First-principles data

Q: What does r2SCAN meta-GGA give for Zn3AmAs3 in P6_3/mmc, hexagonal?
A: The volume per atom is 21.7 Å³/atom.

Q: What does r2SCAN meta-GGA give for ZnCuCaGe2 in I-4m2, tetragonal?
A: The volume per atom is 18.0 Å³/atom.

Q: What does r2SCAN+U give for CrBi3O7 in C222_1, orthorhombic?
A: The volume per atom is 13.5 Å³/atom.

Task: estimate the r2SCAN meta-GGA result for Ga3Ni8Mn4Ge in R-3m, rhombohedral.
Answer: volume per atom 12.0 Å³/atom

In the lab, C8H18N4O5 (C2) shows a volume of 8.28 Å³/atom (122 K, diffraction).
Q: What does r2SCAN+rVV10 give for C8H18N4O5 in C2, monoclinic?
A: The volume per atom is 7.9 Å³/atom.

When C6H7BrO4 (P21) is measured, the volume is 10.81 Å³/atom (173 K, diffraction).
Q: What does r2SCAN+rVV10 give for C6H7BrO4 in P2_1, monoclinic?
A: The volume per atom is 10.2 Å³/atom.

Task: estimate the r2SCAN+rVV10 result for Cd2BaS3 in Cmc2_1, orthorhombic.
Answer: volume per atom 29.3 Å³/atom

Experiment gives C13H8I2O (Ccc2) a volume of 13.20 Å³/atom (295 K, diffraction).
Q: What does r2SCAN+rVV10 give for C13H8I2O in Ccc2?
A: The volume per atom is 12.4 Å³/atom.

Q: What does r2SCAN meta-GGA give for YNiAl2 in Cmcm?
A: The volume per atom is 17.7 Å³/atom.

Q: What does r2SCAN+rVV10 give for Ag2SrTeSe4 in Imma, orthorhombic?
A: The volume per atom is 24.6 Å³/atom.

Task: estimate the r2SCAN+U result for NpK3Br6 in P2_1/c, monoclinic.
Answer: volume per atom 37.3 Å³/atom

Q: What does r2SCAN meta-GGA give for TcPaO5 in C2/c, monoclinic?
A: The volume per atom is 13.7 Å³/atom.